CdSiP2 (space group I-42d), +2.4% uniaxial strain along [110] by r²SCAN -> wavenumber of the lowest-lying optical phonon at the Brillouin zone centre (negative if imaginary) 69.00 cm^-1, mean clamped-ion dielectric constant 9.651, mean long-wavelength refractive index 3.107; vs expt.: unstrained CdSiP2 (I-42d): refractive index = 3.11 (at 1064 nm, along c, quoted index for the pump beam)
tetragonal CrW5 (space group P4/mmm), with the lattice vectors of V5Cr by PBEsol -> near-Fermi-level density of states (DOS, window half-width ≈ 0.2 eV) 0.518 states/eV per atom
cubic NiFe7 (space group Im-3m) by HSE06 -> calculated bandgap energy 0.00 eV
tetragonal CdIn2S4 (cadmium thioindate) (space group I-42m), applied [001]–[100] shear of +3% by PBEsol -> wavenumber of the lowest-lying optical phonon at the Brillouin zone centre (negative if imaginary) 66.80 cm^-1